Calculated properties

We ran GGA-PBEsol on HfTaCr₂C₄ (P2/m) (remark: not the ground state) and found that its lowest optical phonon frequency at Γ (imaginary shown as negative) is -38.65 cm-1.
When Fe2CoMn3Ni2 (R3m) is calculated with PET-OMat-S (machine-learned potential) (remark: without LO-TO splitting), the maximum zone-center phonon frequency (no LO-TO splitting) is 279 cm-1.
We ran AM05 on MoSrSe₄ (I4₁/amd) and found that its calculated direct gap Eg,dir is 0.721 eV.
We ran DFT-LDA on NiFe₂B₂ (P4/mbm) and found that its DOS within ~0.2 eV of EF is 0.806 states/eV per atom, its spin polarisation near the Fermi level is -26.70 % and its maximum site-projected spin moment is 0.971 Bohr magnetons.
When In₂Pu (Cmmm) ((100) biaxial strain, ε = +1.5%) is calculated with HSE (remark: not the ground state), the calculated bandgap energy is 0.0 eV.
We ran AM05 on RbIBr₆ (R3̄m) and found that its average volume per atom is 39 Å3/atom.
When TiAl₂N₃ (Cmmm) is calculated with r²SCAN, the crystallographic density Dx is 4.537 g/cm³, the mean distance to the closest neighbouring atom is 2.028 Å, the cell length a is 4.104 Å, the unit cell dimension b is 12.44 Å, the lattice parameter c is 4.125 Å and the ⟨d⟩ from the Al site to its 6 NNs is 2.054 Å.
We ran LDA+SOC on PtPd₂Yb (P4/mmm) ((001) biaxial strain, ε = -0.8%) and found that its average volume per atom is 16 Å3/atom.
When Al₂Te₃ (I4₁md) is calculated with revPBE0, the calculated bandgap energy is 3.2 eV. When Al2Te3 (hexagonal, P63mc) is measured, the band gap is 2.3 eV.
We ran r²SCAN on Al₄RuCr₃ (P4/mmm) and found that its crystallographic density Dx is 5.411 g/cm³, its mean distance to the closest neighbouring atom is 2.602 Å, its cell length a is 3.046 Å, its lattice parameter c is 12.07 Å and its ⟨d⟩ from the Ru site to its 8 NNs is 2.556 Å.
We ran GGA-PBEsol on IrPb (Cmcm) and found that its reflectivity R(λ = 589 nm) is 56.53 %, its refractive index n (λ = 589 nm) is 2.639, its extinction coefficient κ (λ = 589 nm) is 3.322, its refractive index n (λ = 193 nm) is 1.207 and its extinction coefficient κ (λ = 193 nm) is 2.150.
We ran r²SCAN on MnNbAs (P6̄2m) (remark: not the ground state; doubtful) and found that its Hill shear modulus is 63.46 GPa, its E_VRH is 164.8 GPa, its C11 is 195.1 GPa, its C12 is 73.56 GPa, its C13 is 124.3 GPa and its C33 is 220.5 GPa.
When Al₅Co₂Ta (I4/mmm) (at 1.5 gigapascals) is calculated with GGA-PBEsol, the DOS within ~0.2 eV of EF is 0.207 states/eV per atom.
When CuNiO₆ (R3̄) is calculated with r²SCAN (remark: doubtful), the E_f is 0.3 eV/atom.
When In₄AuLiBa₂ (Amm2) is calculated with HSEsol+SOC, the calculated bandgap energy is 0.0 eV.
When HgKN₃O₆ (R3) is calculated with GGA-PBEsol, the C13 is 19.24 GPa, the C33 is 20.87 GPa, the C44 is 10.95 GPa, the Poisson's ratio (Voigt–Reuss–Hill average) is 0.373, the longitudinal sound speed in the polycrystalline material is 2.806 km/s and the transverse sound velocity vt of the polycrystalline aggregate is 1.264 km/s.
When Au₂GeO₃ (Imm2) is calculated with GGA-PBEsol, the DOS within ~0.2 eV of EF is 0.149 states/eV per atom.
We ran rev-vdW-DF2 on ScNa₂SbSe₂S₂ (P2/m) and found that its calculated bandgap energy is 1.2 eV.
We ran rev-vdW-DF2 on Bi₂AsSe₂ (C2/m) (at 6 gigapascals) and found that its average volume per atom is 25 Å3/atom.
We ran HSE on PtSnZrS₆ (P3̄1c) and found that its calculated direct gap Eg,dir is 2.298 eV.
We ran r²SCAN on Nb₃SbO₈F₄ (Pmm2) (remark: doubtful) and found that its electron effective mass is 0.66 m_e.
We ran HSE on BaIrO3 (P63/mmc) and found that its average volume per atom is 15 Å3/atom. When BaIrO3 (Pm-3m) is measured, the volume is 13.79 Å³/atom (diffraction).
When Pt₆GeSi₂ (Fmmm) ((001) biaxial strain, ε = +1.6%) is calculated with r²SCAN, the cell length a is 5.687 Å, the unit cell dimension b is 6.152 Å, the lattice parameter c is 16.68 Å, the crystallographic density Dx is 14.79 g/cm³, the mean distance to the closest neighbouring atom is 2.505 Å and the shortest center-to-vertex distance in the Si coordination polyhedron is 2.500 Å.
We ran MACE-MPA-0 (machine-learned potential) on TaW3Ir2 (Cmmm) and found that its Hill shear modulus is 64.97 GPa, its E_VRH is 181.8 GPa, its Poisson's ratio (Voigt–Reuss–Hill average) is 0.399, its longitudinal sound speed in the polycrystalline material is 4.451 km/s, its transverse sound velocity vt of the polycrystalline aggregate is 1.823 km/s and its θD^el is 244.8 K.
We ran GGA-PBEsol on C₆H₁₄N₂Te₁₀ (P1̄) and found that its electron effective mass is 0.48 m_e.
We ran GGA-PBEsol on Al₃Rh₂ (P3̄m1) and found that its average volume per atom is 15 Å3/atom.
We ran HSE on orthorhombic CaZrO3 (Pnma) and found that its calculated direct gap Eg,dir is 5.682 eV.
When Ni₅Co₃Ti (Imm2) is calculated with OFR2, the DOS within ~0.2 eV of EF is 1.083 states/eV per atom, the spin polarisation near the Fermi level is -61.65 % and the maximum site-projected spin moment is 1.580 Bohr magnetons.
When Bi₂O₂S (Pnnm) ((100) biaxial strain, ε = +1.5%) is calculated with HSE, the average volume per atom is 18 Å3/atom.
We ran r2SCAN-L on Ru₂CoSb (Fm3̄m) and found that its DOS within ~0.2 eV of EF is 0.992 states/eV per atom, its ⟨vF⟩ is 2.320 10⁵ m/s, its spin polarisation near the Fermi level is 10.35 % and its maximum site-projected spin moment is 1.748 Bohr magnetons.
We ran PET-OMAD-S (machine-learned potential) on ZnGeP₂ (R3m) and found that its average volume per atom is 20 Å3/atom. Experiment gives ZnGeP2 (I-42d) a volume of 20.05 Å³/atom (diffraction).
When InFe₆Si (R3̄m) is calculated with PBEsol+DMFT, the calculated bandgap energy is 0.0 eV.